Task: estimate the HSE06 result for Ba6V2W2O17 (space group R-3m).
Answer: calculated direct gap E_g^dir 4.23 eV

Task: estimate the r2SCANh result for Li4TiO4 (space group Fmm2).
Answer: calculated direct gap E_g^dir 6.27 eV, volumetric mass density 2.58 g/cm3 and formation energy with respect to competing phases 44 meV per atom

Q: What does r2SCANh give for CaCdO2 (space group P63/mmc)?
A: The calculated direct gap E_g^dir is 2.98 eV and the volumetric mass density is 5.78 g/cm3.
In experiments on Cd0.5Ca0.5O (alloy, Fm-3m), the optical gap is 2.83 eV.

Task: estimate the HSEsol result for BeAl2Se4 (space group R3m).
Answer: calculated direct gap E_g^dir 2.01 eV, volumetric mass density 4.31 g/cm3 and formation energy with respect to competing phases 83 meV per atom

Q: What does HSE06 give for Sr2As2O3Se2 (space group C2)?
A: The calculated direct gap E_g^dir is 2.73 eV.

Q: What does r2SCANh give for rock-salt MgS (space group Fm-3m)?
A: The calculated direct gap E_g^dir is 5.24 eV, the volumetric mass density is 2.66 g/cm3 and the formation energy with respect to competing phases is -853 meV per atom.
As measured, it has a density of 2.68 g/cm³ (cubic, theoretical density).

Q: What does HSE06 give for Ba2LaBiO6 (space group Fm-3m)?
A: The calculated direct gap E_g^dir is 4.25 eV, the volumetric mass density is 6.97 g/cm3 and the formation energy with respect to competing phases is 31 meV per atom.
In the lab, Ba2LaBiO6 (monoclinic double perovskite, C2/m) shows an optical gap of 1.77 eV (powder, diffuse reflectance).

Q: What does HSE06 give for NaBaAs (space group P63/mmc)?
A: The calculated direct gap E_g^dir is 1.38 eV, the volumetric mass density is 4.30 g/cm3 and the formation energy with respect to competing phases is 53 meV per atom.

Q: What does GGA-PBE give for Na3(BF4)I2 (space group I-42m)?
A: The calculated direct gap E_g^dir is 3.65 eV.

Q: What does HSE06 give for Na2MnH2O (space group P21/c)?
A: The calculated direct gap E_g^dir is 3.21 eV.

Task: estimate the r2SCAN+U result for Li3Cr2O5 (space group C2/m).
Answer: calculated direct gap E_g^dir 0.45 eV

Task: estimate the r²SCAN result for Mn5Fe2S8 (space group Amm2).
Answer: calculated direct gap E_g^dir 0.69 eV

Q: What does r²SCAN give for Tl2PtSe2 (space group Pbam)?
A: The calculated direct gap E_g^dir is 0.82 eV.

Q: What does GGA-PBE give for CaCN2 (space group R-3m)?
A: The calculated direct gap E_g^dir is 4.37 eV.

Q: What does GGA-PBE give for BaLa2PtO5 (space group P4/mbm)?
A: The calculated direct gap E_g^dir is 2.65 eV.

Task: estimate the HSE06 result for Rb2HgSnTe4 (space group I-42m).
Answer: calculated direct gap E_g^dir 1.58 eV

Task: estimate the r2SCAN+U result for HgCr2O4 (space group Fd-3m).
Answer: calculated direct gap E_g^dir 2.05 eV

Task: estimate the HSE06 result for SrAc2S4 (space group I-42d).
Answer: calculated direct gap E_g^dir 3.46 eV

Q: What does HSE06 give for HoAgSe2 (space group P21/c) (remark: 4f levels left out)?
A: The calculated direct gap E_g^dir is 1.68 eV.

Task: estimate the r2SCAN+rVV10 result for AsCl2F (space group P-1).
Answer: calculated direct gap E_g^dir 4.73 eV

Q: What does HSE06 give for SrLaO2I (space group Cmcm)?
A: The calculated direct gap E_g^dir is 4.59 eV.

Q: What does HSE06 give for alpha′-Ga2S3 (space group Cc)?
A: The calculated direct gap E_g^dir is 2.99 eV.
Measurements on it find a band gap of 3.2 eV.

Task: estimate the HSE06 result for Na4VO4F (space group P21).
Answer: calculated direct gap E_g^dir 5.83 eV

Q: What does r2SCANh give for NaLi2As (space group Fm-3m)?
A: The calculated direct gap E_g^dir is 2.80 eV, the volumetric mass density is 2.86 g/cm3 and the formation energy with respect to competing phases is 18 meV per atom.

Q: What does r2SCAN+D4 give for SF2 (space group C2)?
A: The calculated direct gap E_g^dir is 1.90 eV.

Task: estimate the HSE06 result for Lu2HfO5 (space group Cm).
Answer: calculated direct gap E_g^dir 4.74 eV

Task: estimate the HSEsol result for K2PtCl6-type Tl2ZrCl6.
Answer: calculated direct gap E_g^dir 4.70 eV, calculated E_gap with SO coupling 4.53 eV, volumetric mass density 4.80 g/cm3 and formation energy with respect to competing phases 8 meV per atom
As measured, it has a density of 4.65 g/cm³.

Task: estimate the HSE06 result for RbPt2Br5 (space group C2/c).
Answer: calculated direct gap E_g^dir 2.22 eV

Q: What does HSE06 give for LiCuAl2Se4 (space group Pc)?
A: The calculated direct gap E_g^dir is 3.07 eV, the volumetric mass density is 4.05 g/cm3 and the formation energy with respect to competing phases is 5 meV per atom.

Q: What does HSE06 give for RbBa2LaTe4 (space group P21/m)?
A: The calculated direct gap E_g^dir is 1.45 eV.

Q: What does HSEsol give for Sr3AsN (space group Pnma)?
A: The calculated direct gap E_g^dir is 1.60 eV, the volumetric mass density is 4.58 g/cm3 and the formation energy with respect to competing phases is -87 meV per atom.

Q: What does HSE06 give for epsilon-Fe2O3?
A: The calculated direct gap E_g^dir is 3.32 eV and the volumetric mass density is 5.01 g/cm3.
Experiment gives Fe2O3 (Pna21) a band gap of 2.1 eV (film, Tauc plot). Experiment gives Fe2O3 (hematite, R-3c) a density of 5.1 g/cm³ (natural mineral).